Simulation summary

AgScSe2 (space group R3m) | DFT (PBE) | cell volume per atom: 24.2 Å^3/atom
CaCu3O4 (space group Pm-3n) | DFT (PBE) | heat of formation: -1.19 eV/atom
Sr2NiMoO6 (space group Fm-3m) | r2SCAN+U | maximum magnetic moment on an individual atom: 1.70 Bohr magnetons | net magnetization: 0.00 T | energy by which FM order is favored over the best competing order: -19 meV per magnetic atom; vs experiment: Sr2NiMoO6 (I4/m): ordered moment = 1.92 μB (for Ni, 2 K, neutron powder diffraction)
LaReN3 (space group Pm-3m) | r2SCAN meta-GGA | heat of formation: -0.91 eV/atom
SrCdSiS4 (space group Ama2) | r2SCAN+rVV10 | calculated density: 3.57 g/cm³ | cohesive energy Ec: 4.25 eV/atom; vs experiment: SrCdSiS4 (orthorhombic): density = 3.559 g/cm³ (single crystal, calculated from X-ray cell)
Hf2V3Ga (space group P63/mmc) | r2SCAN meta-GGA | calculated density: 9.59 g/cm³
ScFe6Sn2Ge2 (space group R-3m) | r2SCAN meta-GGA | net spin moment: 0.00 μB per atom
Li6PdBr8 (space group I4/mmm), no spin | r2SCAN+rVV10 | cell volume per atom: 21.4 Å^3/atom
alpha-HC(NH2)2SnI3 (space group Amm2) | G₀W₀@HSE06 | minimum direct G0W0 band gap (HSE06 starting point): 1.64 eV | minimum direct gap minus fundamental gap (G0W0 on HSE06): 0.00 eV
Nb2V2O7F5 (space group Cm) | r2SCAN+rVV10 | heat of formation: -2.86 eV/atom
GdAu2Al (space group Fm-3m) | r2SCAN meta-GGA | calculated density: 12.01 g/cm³ | decomposition energy (negative if stable): 116 meV/atom | cohesive energy Ec: 4.30 eV/atom | electronic density of states at the Fermi level N(EF): 0.41 per eV per atom
Rb3SbTe4 (space group I-43m) | r2SCAN+rVV10 | net spin moment: 0.00 μB per atom
WSe3Br6 (space group P-1) | r2SCAN+rVV10 | heat of formation: -0.36 eV/atom
CsAlTi2O6 (space group P-1) | r2SCAN+rVV10 | calculated density: 4.20 g/cm³ | cohesive energy Ec: 6.34 eV/atom
KScO2 (space group R-3m) | r2SCAN meta-GGA | bulk modulus B: 109 GPa
Pb2MgF6 (space group P3m1) | r2SCAN+rVV10 | heat of formation: -2.98 eV/atom